When ordered Sc0.75Al0.25N (No. 47) is calculated with DFT-r2SCAN, the mass density is 4.207 g/cm3, the mean NN distance is 2.174 Å, the unit cell dimension a is 3.108 Å, the b is 4.444 Å, the cell parameter along the c axis is 12.45 Å and the average nearest-neighbor distance around Al (CN = 6) is 2.167 Å. We ran DFT-PBEsol on Sr2CaMgF8 (No. 139) and found that its mass density is 3.940 g/cm3, its mean NN distance is 2.293 Å, its unit cell dimension a is 5.460 Å, its cell parameter along the c axis is 11.07 Å, its average nearest-neighbor distance around Ca (CN = 8) is 2.373 Å and its average nearest-neighbor distance around Mg (CN = 8) is 2.251 Å. We ran DFT-PBE on ordered Ga0.5Al0.375In0.125Sb (No. 156) and found that its mass density is 4.866 g/cm3, its mean NN distance is 2.704 Å, its unit cell dimension a is 8.852 Å, its cell parameter along the c axis is 7.284 Å, its average nearest-neighbor distance around Al (CN = 4) is 2.698 Å and its average nearest-neighbor distance around In (CN = 4) is 2.828 Å. We ran DFT-PBE on Ga3AsP2 (No. 99) and found that its mass density is 5.156 g/cm3, its mean NN distance is 2.489 Å, its unit cell dimension a is 3.696 Å, its cell parameter along the c axis is 8.159 Å and its average nearest-neighbor distance around Ga (CN = 6) is 2.701 Å. When Cs2SiAs2 (Ibam) is calculated with DFT-PBEsol, the mass density is 4.226 g/cm3, the mean NN distance is 2.858 Å, the unit cell dimension a is 7.541 Å, the b is 14.42 Å, the cell parameter along the c axis is 6.415 Å and the average nearest-neighbor distance around As (CN = 2) is 2.397 Å. In the lab, Cs2SiAs2 (Ibam) shows a = 7.571, b = 14.425, c = 6.42 Å (diffraction, on the paper's own axes). When YAl3N4 (No. 47) is calculated with DFT-r2SCAN, the mass density is 4.663 g/cm3, the mean NN distance is 2.071 Å, the unit cell dimension a is 2.992 Å, the b is 4.437 Å, the cell parameter along the c axis is 6.060 Å and the average nearest-neighbor distance around Al (CN = 6) is 2.129 Å. We ran PBE+D3(BJ) on ordered Hf0.5Zr0.5Cl4 (No. 3) and found that its mass density is 3.352 g/cm3, its mean NN distance is 2.386 Å, its unit cell dimension a is 6.193 Å, its b is 7.395 Å, its cell parameter along the c axis is 6.315 Å and its lattice angle β of the conventional cell is 108.6 °. We ran DFT-PBEsol on ordered Si1.5Sn0.25Ge0.25C (No. 1) and found that its mass density is 4.176 g/cm3, its mean NN distance is 1.999 Å, its unit cell dimension a is 3.155 Å, its b is 5.655 Å, its cell parameter along the c axis is 9.224 Å and its average nearest-neighbor distance around Ge (CN = 4) is 2.369 Å. We ran DFT-PBE on ordered Ba0.5Sr0.5HfO3 (No. 225) and found that its mass density is 7.675 g/cm3, its mean NN distance is 2.266 Å, its unit cell dimension a is 8.371 Å and its average nearest-neighbor distance around Hf (CN = 6) is 2.093 Å. When Si5C3 (No. 215) is calculated with DFT-PBEsol, the mass density is 2.934 g/cm3, the mean NN distance is 1.986 Å, the unit cell dimension a is 4.640 Å and the average nearest-neighbor distance around C (CN = 4) is 1.959 Å. We ran DFT-PBEsol on BiTaNbGe2Sb (No. 44) and found that its mass density is 10.77 g/cm3, its mean NN distance is 2.757 Å, its unit cell dimension a is 5.296 Å, its b is 5.296 Å, its cell parameter along the c axis is 16.50 Å and its average nearest-neighbor distance around Nb (CN = 9) is 2.844 Å. We ran DFT-PBEsol on LiFe6Si4 (No. 166) and found that its mass density is 5.937 g/cm3, its mean NN distance is 2.379 Å, its unit cell dimension a is 4.847 Å, its cell parameter along the c axis is 18.74 Å and its average nearest-neighbor distance around Si (CN = 6) is 2.398 Å. When CuAu-I Al0.5Ga0.5As is calculated with DFT-PBE, the mass density is 4.336 g/cm3, the mean NN distance is 2.482 Å, the average nearest-neighbor distance around Al (CN = 4) is 2.479 Å and the average nearest-neighbor distance around Ga (CN = 4) is 2.490 Å. We ran DFT-PBE on In3Al2BN6 (No. 157) and found that its mass density is 5.548 g/cm3, its mean NN distance is 1.830 Å, its unit cell dimension a is 5.624 Å, its cell parameter along the c axis is 5.389 Å, its average nearest-neighbor distance around Al (CN = 4) is 2.004 Å and its average nearest-neighbor distance around B (CN = 4) is 1.693 Å. When TiGaO3 (No. 161) is calculated with DFT-PBEsol, the mass density is 5.417 g/cm3, the mean NN distance is 1.940 Å, the unit cell dimension a is 5.086 Å, the cell parameter along the c axis is 13.60 Å and the average nearest-neighbor distance around Ga (CN = 6) is 2.037 Å. When ordered Mg0.75Cd0.25O (No. 221) is calculated with DFT-r2SCAN, the mass density is 4.884 g/cm3, the mean NN distance is 2.196 Å, the unit cell dimension a is 4.393 Å, the average nearest-neighbor distance around Mg (CN = 6) is 2.196 Å and the average nearest-neighbor distance around Cd (CN = 6) is 2.196 Å. We ran DFT-PBE on YSbO4 (No. 13) and found that its mass density is 5.859 g/cm3, its mean NN distance is 2.025 Å, its unit cell dimension a is 5.149 Å, its b is 5.666 Å, its cell parameter along the c axis is 5.370 Å and its lattice angle β of the conventional cell is 96.36 °. When SnGeSi2O8 (C2) is calculated with DFT-r2SCAN, the mass density is 3.443 g/cm3, the mean NN distance is 1.660 Å, the unit cell dimension a is 7.115 Å, the b is 7.087 Å, the cell parameter along the c axis is 7.184 Å and the lattice angle β of the conventional cell is 90.11 °. When NaLi2Cu3Cl6 (No. 157) is calculated with DFT-PBE, the mass density is 2.827 g/cm3, the mean NN distance is 2.375 Å, the unit cell dimension a is 6.841 Å, the cell parameter along the c axis is 6.381 Å, the average nearest-neighbor distance around Li (CN = 4) is 2.350 Å and the average nearest-neighbor distance around Na (CN = 4) is 2.668 Å. When ordered Cs0.75K0.25Cl (No. 229) is calculated with DFT (LDA), the mass density is 4.029 g/cm3, the mean NN distance is 3.385 Å, the unit cell dimension a is 7.818 Å, the average nearest-neighbor distance around Cs (CN = 8) is 3.385 Å and the average nearest-neighbor distance around K (CN = 8) is 3.385 Å. We ran DFT-PBE on InAg3O2 (No. 51) and found that its mass density is 6.511 g/cm3, its mean NN distance is 2.131 Å, its unit cell dimension a is 7.788 Å, its b is 6.314 Å, its cell parameter along the c axis is 4.880 Å and its average nearest-neighbor distance around Ag (CN = 2) is 2.095 Å. We ran DFT-PBEsol on gallium(II) sulfide (No. 58) and found that its mass density is 4.219 g/cm3, its mean NN distance is 2.326 Å, its unit cell dimension a is 4.597 Å, its b is 9.582 Å, its cell parameter along the c axis is 3.638 Å and its average nearest-neighbor distance around Ga (CN = 4) is 2.372 Å. In experiments on GaS (P63/mmc), the density is 3.86 g/cm³ (298 K). We ran DFT-PBE on ordered Sn0.5Si0.25Ge0.25S2 (No. 5) and found that its mass density is 3.058 g/cm3, its mean NN distance is 2.233 Å, its unit cell dimension a is 8.724 Å, its b is 8.608 Å, its cell parameter along the c axis is 8.600 Å and its lattice angle β of the conventional cell is 90.17 °. When ordered BaSn2.5Ge0.5 (No. 38) is calculated with DFT (LDA), the mass density is 6.835 g/cm3, the mean NN distance is 3.091 Å, the unit cell dimension a is 5.259 Å, the b is 6.994 Å, the cell parameter along the c axis is 12.43 Å and the average nearest-neighbor distance around Sn (CN = 10) is 3.281 Å. When InGa2ScO6 (No. 8) is calculated with DFT-PBE, the mass density is 5.324 g/cm3, the mean NN distance is 1.962 Å and the average nearest-neighbor distance around Sc (CN = 6) is 2.142 Å. We ran DFT-PBEsol on ordered ScGa0.5Al0.5Se3 (No. 146) and found that its mass density is 4.911 g/cm3, its mean NN distance is 2.575 Å, its unit cell dimension a is 6.594 Å, its cell parameter along the c axis is 17.79 Å and its average nearest-neighbor distance around Sc (CN = 6) is 2.680 Å. When CsRbPtCl6 (No. 216) is calculated with DFT-PBE, the mass density is 3.694 g/cm3, the mean NN distance is 2.646 Å, the unit cell dimension a is 10.40 Å, the average nearest-neighbor distance around Rb (CN = 12) is 3.687 Å and the average nearest-neighbor distance around Cs (CN = 12) is 3.687 Å. We ran DFT-PBE on Ga4Al4N2As5P (No. 8) and found that its mass density is 4.386 g/cm3, its mean NN distance is 2.162 Å, its unit cell dimension a is 10.65 Å, its b is 7.635 Å, its cell parameter along the c axis is 7.643 Å and its lattice angle β of the conventional cell is 90.13 °. When zirconium orthosilicate (No. 3) is calculated with DFT-PBEsol, the mass density is 3.014 g/cm3, the mean NN distance is 1.714 Å, the unit cell dimension a is 5.606 Å, the b is 5.793 Å, the cell parameter along the c axis is 9.456 Å and the lattice angle β of the conventional cell is 99.35 °. When ZrSiO4 (zircon, I41/amd) is measured, the density is 4.7 g/cm³ (298 K). We ran DFT-PBEsol on ordered Sn0.25Si0.75 (No. 115) and found that its mass density is 4.644 g/cm3, its mean NN distance is 2.611 Å, its unit cell dimension a is 5.074 Å, its cell parameter along the c axis is 2.819 Å, its average nearest-neighbor distance around Sn (CN = 6) is 2.745 Å and its average nearest-neighbor distance around Si (CN = 6) is 2.688 Å. We ran DFT-PBE on PdAsBr (No. 19) and found that its mass density is 6.304 g/cm3, its mean NN distance is 2.483 Å, its unit cell dimension a is 6.067 Å, its b is 6.368 Å, its cell parameter along the c axis is 7.125 Å and its average nearest-neighbor distance around As (CN = 4) is 2.524 Å. When NaLiTa2O6 (R3) is calculated with DFT-PBE, the mass density is 6.932 g/cm3, the mean NN distance is 2.001 Å, the unit cell dimension a is 5.398 Å, the cell parameter along the c axis is 13.89 Å and the average nearest-neighbor distance around Ta (CN = 3) is 1.932 Å.